DFT results

crystal; space group; system; theory; result; measured
trigonal Au2CuInBi; P3m1; -; DFT-r2SCAN; cell volume per atom 21.1 Å³/atom; -
h-BN; -; -0.5% biaxial strain in the (0001) plane; DFT (LDA); calculated band gap 3.47 eV; unstrained BN (hexagonal (h-BN), P63/mmc): band gap = 5.8 eV (reflection)
L12 TaIr3; Pm-3m; -; DFT-PBEsol; "density of electronic states g(E) within roughly 0.2 eV on either side of the Fermi level 0.357 states/eV per atom; mean Fermi velocity ⟨vF⟩ 6.164 10⁵ m/s"; -
tetragonal Sr2GaSbO6; P4/mmm; -; DFT-r2SCAN; cell volume per atom 12.4 Å³/atom; -
monoclinic In3AlP4; Pm; on the lattice of In3AlAs4; LAK; electron effective mass m* 0.09 mₑ; -
InAlAsP; Pmm2; -; PET-OMat-S (machine-learned potential); θD from the mean sound velocity 327.2 K; -
Cu2InAlSe4; P-3m1; -; DFT-HSE06; calculated Eg (direct) 1.678 eV; -
monoclinic SrLaMn4O7; P2_1; -; PBE+U; cell volume per atom 15.1 Å³/atom; -
cubic MgLi2Sn; Fm-3m; -; DFT-PBE; E_f -0.34 eV atom⁻¹; -
tetragonal Ta3As5; P4/mmm; -; DFT-PBEsol; cell volume per atom 16.7 Å³/atom; -
CdSnO3; R32; +1% biaxial strain in the (11-20) plane; HSE06@PBE; calculated band gap 1.78 eV; unstrained CdSnO3 (Pnma): band gap = 3.0 eV (powder)
orthorhombic Nb3N5; Cmcm; +3.6% uniaxial strain along [100]; DFT-PBE; calculated band gap 0.66 eV; -
hexagonal AuCoIn; P6_3/mmc; -; SevenNet-l3i5 (machine-learned potential); "isotropic shear modulus μ (Hill approximation) 11.64 GPa; E_Hill 33.90 GPa; C11 152.9 GPa; C12 138.2 GPa; C13 80.59 GPa; C33 257.0 GPa"; -
WReSSe3; P3m1; -; DFT-PBEsol; magnetic moment 0.05 μB/atom; -
trigonal W2Re2S7Se; P3m1; -; PBE+rVV10L; density of electronic states g(E) within roughly 0.4 eV on either side of the Fermi level 0.388 states/eV per atom; -
Pt8GeSi7; Cm; -0.5% biaxial strain in the (010) plane; DFT-PBE; "d_max from Ge to its first coordination shell 2.935 Å; (010) out-of-plane strain 0.577 %"; -